PET-OMat-S (machine-learned potential) gives PdNiGe2 (Pmn21) a shear modulus (Hill average) of 43.24 GPa and a Young's modulus (Hill average) of 116.0 GPa.
PBEsol gives CdHg4ZnSe6 (Cm) (remark: doubtful) a shear modulus (Hill average) of 14.91 GPa, a Young's modulus (Hill average) of 40.92 GPa, a Poisson's ratio (Hill average) of 0.372, a longitudinal speed of sound in a polycrystal of 3.164 km/s, a transverse speed of sound in a polycrystal of 1.428 km/s and an elastic Debye temperature of 158.8 K.
PET-OMat-S (machine-learned potential) gives Ge2Sc2Te5 (P-3m1) a shear modulus (Hill average) of 14.41 GPa, a Young's modulus (Hill average) of 38.01 GPa, an elastic constant C11 of 69.30 GPa, an elastic constant C12 of 27.70 GPa, an elastic constant C13 of 20.91 GPa and an elastic constant C33 of 45.54 GPa.
PET-OMAD-S (machine-learned potential) predicts that Sn2Pt2S7Se (Cm) has a shear modulus (Hill average) of 25.59 GPa and a Young's modulus (Hill average) of 63.67 GPa.
PET-OMat-S (machine-learned potential) predicts that ZnHgSeTe (P3m1) (on the lattice of CdHgSeTe) has a shear modulus (Hill average) of 13.03 GPa, a Young's modulus (Hill average) of 33.11 GPa, an elastic constant C11 of 38.31 GPa, an elastic constant C12 of 19.28 GPa, an elastic constant C13 of 10.94 GPa and an elastic constant C33 of 58.83 GPa.
PET-MAD-S 1.6+D3(BJ) (machine-learned potential) gives Sb2Te3 (R-3m) a shear modulus (Hill average) of 17.97 GPa, a Young's modulus (Hill average) of 44.74 GPa, an elastic constant C11 of 60.89 GPa, an elastic constant C12 of 16.70 GPa, an elastic constant C13 of 18.66 GPa and an elastic constant C33 of 38.61 GPa. In experiments on it, the shear modulus is 18 GPa (polycrystal, 300 K, resonant ultrasound) and the Young's modulus is 45 GPa (polycrystal, 300 K, resonant ultrasound).
PET-OMat-S (machine-learned potential) predicts that BiTiAl2O6 (R3) has a shear modulus (Hill average) of 77.66 GPa, a Young's modulus (Hill average) of 200.8 GPa, an elastic constant C11 of 312.6 GPa, an elastic constant C12 of 146.5 GPa, an elastic constant C13 of 82.43 GPa and an elastic constant C33 of 237.7 GPa.
PET-OMat-S (machine-learned potential) predicts that Fe6Co6PtNi (P4mm) has a shear modulus (Hill average) of 62.57 GPa, a Young's modulus (Hill average) of 167.6 GPa, an elastic constant C11 of 209.9 GPa, an elastic constant C12 of 152.1 GPa, an elastic constant C13 of 159.6 GPa and an elastic constant C33 of 198.5 GPa.
PBE predicts that Mg2Cd2Se3Te (Pmm2) has a shear modulus (Hill average) of 14.74 GPa, a Young's modulus (Hill average) of 39.57 GPa, a Poisson's ratio (Hill average) of 0.343, a longitudinal speed of sound in a polycrystal of 3.731 km/s and a transverse speed of sound in a polycrystal of 1.825 km/s.
MACE-MPA-0 (machine-learned potential) gives MgSnN2 (P-6m2) a shear modulus (Hill average) of 54.66 GPa, a Young's modulus (Hill average) of 143.2 GPa, an elastic constant C11 of 164.9 GPa, an elastic constant C12 of 113.5 GPa, an elastic constant C13 of 79.77 GPa and an elastic constant C33 of 258.9 GPa.
MACE-MPA-0+D3(BJ) (machine-learned potential) gives Hf4Ti2SiGeO16 (P-4m2) a shear modulus (Hill average) of 67.12 GPa, a Young's modulus (Hill average) of 182.2 GPa, an elastic constant C11 of 368.6 GPa, an elastic constant C12 of 93.92 GPa, an elastic constant C13 of 145.0 GPa and an elastic constant C33 of 423.2 GPa.
PBEsol gives PbAl2ZrO6 (P4/mmm) a shear modulus (Hill average) of 129.5 GPa, a Young's modulus (Hill average) of 321.3 GPa, an elastic constant C11 of 364.4 GPa, an elastic constant C12 of 149.9 GPa and an elastic constant C13 of 121.2 GPa.
SevenNet-l3i5 (machine-learned potential) predicts that KBe2BO3Cl2 (R32) has a shear modulus (Hill average) of 30.05 GPa, a Young's modulus (Hill average) of 74.49 GPa, an elastic constant C11 of 156.9 GPa, an elastic constant C12 of 42.31 GPa, an elastic constant C13 of 17.37 GPa and an elastic constant C33 of 45.35 GPa.
EAM (force field) predicts that PtAl7 (Cmmm) has a shear modulus (Hill average) of 40.95 GPa and a Young's modulus (Hill average) of 106.1 GPa.
PBE gives InP (R-3m) a shear modulus (Hill average) of 30.50 GPa, a Young's modulus (Hill average) of 76.85 GPa, an elastic constant C11 of 96.32 GPa, an elastic constant C12 of 32.44 GPa and an elastic constant C13 of 23.31 GPa. In experiments on InP (F-43m), the shear modulus is 33 GPa and the Young's modulus is 86 GPa.
MACE-MPA-0 (machine-learned potential) predicts that CoIrGeSi (Pmn21) (remark: doubtful: it relaxed to a cell whose proportions differ from the given one's by over 8%) has a shear modulus (Hill average) of 78.49 GPa and a Young's modulus (Hill average) of 204.5 GPa.
SevenNet-l3i5 (machine-learned potential) gives SrMg (Pm-3m) a shear modulus (Hill average) of 9.95 GPa, a Young's modulus (Hill average) of 26.00 GPa, an elastic constant C11 of 29.63 GPa, an elastic constant C12 of 18.90 GPa, an elastic constant C44 of 15.02 GPa and a Poisson's ratio (Hill average) of 0.307.
PET-OMAD-S+D3(BJ) (machine-learned potential) predicts that Ga2AlN3 (P3m1) has a shear modulus (Hill average) of 104.5 GPa, a Young's modulus (Hill average) of 265.6 GPa, an elastic constant C11 of 363.9 GPa, an elastic constant C12 of 124.0 GPa, an elastic constant C13 of 92.56 GPa and an elastic constant C33 of 392.2 GPa.
MACE-MPA-0+D3(BJ) (machine-learned potential) gives InAlO3 (C2/m) a shear modulus (Hill average) of 65.71 GPa, a Young's modulus (Hill average) of 171.8 GPa, a Poisson's ratio (Hill average) of 0.307, a longitudinal speed of sound in a polycrystal of 6.693 km/s, a transverse speed of sound in a polycrystal of 3.530 km/s and an elastic Debye temperature of 513.9 K.
MACE-MPA-0 (machine-learned potential) gives Cr3NbN4 (P4/mmm) a shear modulus (Hill average) of 53.48 GPa, a Young's modulus (Hill average) of 145.2 GPa, an elastic constant C11 of 271.2 GPa, an elastic constant C12 of 218.4 GPa, an elastic constant C13 of 70.45 GPa and an elastic constant C33 of 289.1 GPa.
PET-OMat-S (machine-learned potential) gives EuZn3 (Fm-3m) a shear modulus (Hill average) of 8.69 GPa, a Young's modulus (Hill average) of 24.59 GPa, an elastic constant C11 of 63.39 GPa, an elastic constant C12 of 40.41 GPa, an elastic constant C44 of 7.20 GPa and a Poisson's ratio (Hill average) of 0.415.
SevenNet-0+D3(BJ) (machine-learned potential) gives Ga4TeSeS2 (R3m) a shear modulus (Hill average) of 11.66 GPa, a Young's modulus (Hill average) of 29.54 GPa, an elastic constant C11 of 54.52 GPa, an elastic constant C12 of 18.16 GPa, an elastic constant C13 of 8.10 GPa and an elastic constant C33 of 27.06 GPa.
SevenNet-0 (machine-learned potential) gives ordered Cd0.5Hg0.5Se (P3m1) a shear modulus (Hill average) of 10.54 GPa, a Young's modulus (Hill average) of 29.21 GPa, an elastic constant C11 of 57.71 GPa, an elastic constant C12 of 38.46 GPa, an elastic constant C13 of 32.24 GPa and an elastic constant C33 of 62.96 GPa.
MACE-MPA-0 (machine-learned potential) gives Cd3HgZnSe5 (Cm) a shear modulus (Hill average) of 14.47 GPa, a Young's modulus (Hill average) of 38.91 GPa, a Poisson's ratio (Hill average) of 0.345, a longitudinal speed of sound in a polycrystal of 3.266 km/s, a transverse speed of sound in a polycrystal of 1.590 km/s and an elastic Debye temperature of 173.2 K.